Simulation summary

We ran DFT-PBEsol on CoCu5 (Cmmm, no. 65) (at 5 GPa) and found that its average volume per atom is 10.9 Å³ per atom.
When InAl5SbAs5 (P3m1) is calculated with r2SCAN+D3(BJ), the average volume per atom is 24.5 Å³ per atom.
When thiourea (CH4N2S) phase VI is calculated with PET-OMat-S+D3(BJ) (machine-learned potential), the average volume per atom is 10.3 Å³ per atom.
We ran DFT-HSE06 on HfRhP (Pnma, no. 62) and found that its average volume per atom is 14.8 Å³ per atom.
When Fr2PdF5 (P4/mmm, no. 123) is calculated with PET-MAD-S 1.6 (machine-learned potential), the average volume per atom is 22.0 Å³ per atom.
In experiments on ZrN (Fm-3m), the volume is 11.99 Å³/atom (diffraction). When B1 zirconium mononitride is calculated with DFT (LDA), the average volume per atom is 11.5 Å³ per atom.
When Ta2SnSe4 (Imm2, no. 44) is calculated with SevenNet-0 (machine-learned potential), the average volume per atom is 24.4 Å³ per atom.
When PtTa2S4Se2 (C2/m, no. 12) (+1.2% uniaxial strain along [010]) is calculated with rev-vdW-DF2, the average volume per atom is 20.4 Å³ per atom.
When CaTiAs2O8 (C2/m, no. 12) is calculated with DFT-HSE06, the average volume per atom is 13.3 Å³ per atom.
We ran DFT-r2SCAN on Ta4SnC2Se (P-6m2, no. 187) (+3% uniaxial strain along [1-100]) and found that its average volume per atom is 15.5 Å³ per atom.
We ran SevenNet-0 (machine-learned potential) on ordered Ca2Sn0.5Si0.5O4 (Cmmm, no. 65) and found that its average volume per atom is 12.4 Å³ per atom.
We ran DFT-PBEsol on Sr8AuN4 (R-3m, no. 166) and found that its average volume per atom is 27.7 Å³ per atom.